PbZn (Pmma, No. 51)
functional: r²SCAN
density of states N(E) averaged over approximately E$_{F}$ ± 0.2 eV: 0.414 states/eV per atom
Fermi-surface average of v$_{F}$: 10.87 10⁵ m/s

NiAl2 (I4/mmm), -1% biaxial strain in the (001) plane
functional: r²SCAN
density of states N(E) averaged over approximately E$_{F}$ ± 0.2 eV: 0.252 states/eV per atom
Fermi-surface average of v$_{F}$: 8.049 10⁵ m/s

NiPtMo (Imm2, No. 44)
functional: PBEsol
density of states N(E) averaged over approximately E$_{F}$ ± 0.2 eV: 0.671 states/eV per atom
Fermi-surface average of v$_{F}$: 4.240 10⁵ m/s

TaNbNi2Al4 (Cm), +0.75% biaxial strain in the (001) plane
functional: PBEsol
density of states N(E) averaged over approximately E$_{F}$ ± 0.2 eV: 0.764 states/eV per atom
strain energy: 0.715 meV per atom
avg. in-plane stress (+ = tension): 1.107 GPa

lanthanum hexaboride (Pm$\bar{3}$m, No. 221), +1.5% (001) biaxial strain
functional: PBEsol
density of states N(E) averaged over approximately E$_{F}$ ± 0.2 eV: 0.132 states/eV per atom
strain energy: 6.854 meV per atom
avg. in-plane stress (+ = tension): 7.176 GPa

D022 TaAl3 (I4/mmm)
functional: PBE
density of states N(E) averaged over approximately E$_{F}$ ± 0.2 eV: 0.155 states/eV per atom
Fermi-surface average of v$_{F}$: 3.435 10⁵ m/s

CoAgGaSb (Pmn21)
functional: PBE
density of states N(E) averaged over approximately E$_{F}$ ± 0.2 eV: 0.607 states/eV per atom

WC-type niobium nitride, at a pressure of 6 GPa
functional: AM05
density of states N(E) averaged over approximately E$_{F}$ ± 0.2 eV: 0.119 states/eV per atom
unscreened plasma energy averaged over polarisation directions: 1.730 eV
bulk resistivity × MFP, directional mean: 54.39 10⁻¹⁶ Ω m²
ρ$_{0λ}$ within the basal plane: 49.48 10⁻¹⁶ Ω m²
ρλ along the c-axis: 67.86 10⁻¹⁶ Ω m²
lab value: NbN (Fm-3m): plasma energy 7.17 eV (film, 295 K, Drude-Lorentz fit to published optical spectra)

Ti2NI (P-6m2)
functional: WC
density of states N(E) averaged over approximately E$_{F}$ ± 0.2 eV: 0.813 states/eV per atom
Fermi-surface average of v$_{F}$: 2.213 10⁵ m/s

Zn$_{2}$SbBr (P3m1, No. 156), ε_[1$\bar{1}$00] = +1%, uniaxial
functional: PBE+D3(BJ)
density of states N(E) averaged over approximately E$_{F}$ ± 0.2 eV: 0.150 states/eV per atom
strain energy: -0.184 meV per atom
longitudinal stress in uniaxial tension (+) or compression (−): -0.152 GPa

NaGaS2 (P-6m2)
functional: PBE+rVV10L
density of states N(E) averaged over approximately E$_{F}$ ± 0.2 eV: 0.606 states/eV per atom

SnIn$_{6}$ (C2/m, No. 12)
functional: PBEsol
remark: doubtful: the k-mesh, or the interpolation on it, may be too coarse
density of states N(E) averaged over approximately E$_{F}$ ± 0.2 eV: 0.442 states/eV per atom

Sn$_{2}$SSe$_{2}$Te (P3m1, No. 156)
functional: LDA
density of states N(E) averaged over approximately E$_{F}$ ± 0.2 eV: 0.238 states/eV per atom

WIr (Pm-3m)
functional: WC
density of states N(E) averaged over approximately E$_{F}$ ± 0.2 eV: 1.605 states/eV per atom
Fermi-surface average of v$_{F}$: 4.452 10⁵ m/s

Fe2Mn (P-3m1)
functional: PBEsol
remark: not the ground state
density of states N(E) averaged over approximately E$_{F}$ ± 0.2 eV: 1.493 states/eV per atom
Fermi-surface average of v$_{F}$: 3.096 10⁵ m/s
spin polarization ratio near the Fermi energy: -10.86 %
largest single-site spin moment (m$_{max}$): 0.837 μB

Al$_{2}$Mo$_{3}$Nb$_{3}$ (R32, No. 155)
functional: rSCAN
density of states N(E) averaged over approximately E$_{F}$ ± 0.2 eV: 0.903 states/eV per atom

PbCdSc$_{4}$ (P$\bar{6}$m2, No. 187)
functional: LDA
density of states N(E) averaged over approximately E$_{F}$ ± 0.2 eV: 1.420 states/eV per atom

InPd$_{2}$ (P6$_{3}$/mmc, No. 194)
functional: revTPSS
density of states N(E) averaged over approximately E$_{F}$ ± 0.2 eV: 0.365 states/eV per atom

NiHfSi$_{4}$ (Amm2, No. 38), at a pressure of 4 GPa
functional: PBE
density of states N(E) averaged over approximately E$_{F}$ ± 0.2 eV: 0.542 states/eV per atom

PbNaKN$_{2}$ (P$\bar{4}$m2, No. 115), ε_[110] = +0.75%, uniaxial
functional: PBE
remark: doubtful
density of states N(E) averaged over approximately E$_{F}$ ± 0.2 eV: 0.152 states/eV per atom

BiRuSc$_{2}$O$_{6}$ (R3, No. 146), (0001) in-plane biaxial strain of +1.5%, no out-of-plane cell relaxation
functional: PBEsol
density of states N(E) averaged over approximately E$_{F}$ ± 0.2 eV: 0.505 states/eV per atom
spin polarization ratio near the Fermi energy: -98.30 %
largest single-site spin moment (m$_{max}$): 0.815 μB

ZrZn2In (P4/mmm)
functional: revPBE
density of states N(E) averaged over approximately E$_{F}$ ± 0.2 eV: 0.365 states/eV per atom
Fermi-surface average of v$_{F}$: 5.890 10⁵ m/s

Sn$_{8}$AuSb (C222, No. 21), (001) in-plane biaxial strain of -2.4%, no out-of-plane cell relaxation
functional: PBE
remark: doubtful: the k-mesh, or the interpolation on it, may be too coarse
density of states N(E) averaged over approximately E$_{F}$ ± 0.2 eV: 0.524 states/eV per atom

Ge$_{2}$V$_{3}$C$_{3}$Sn$_{2}$ (P3m1, No. 156)
functional: PBE
density of states N(E) averaged over approximately E$_{F}$ ± 0.2 eV: 0.725 states/eV per atom
spin polarization ratio near the Fermi energy: 30.78 %
largest single-site spin moment (m$_{max}$): 1.593 μB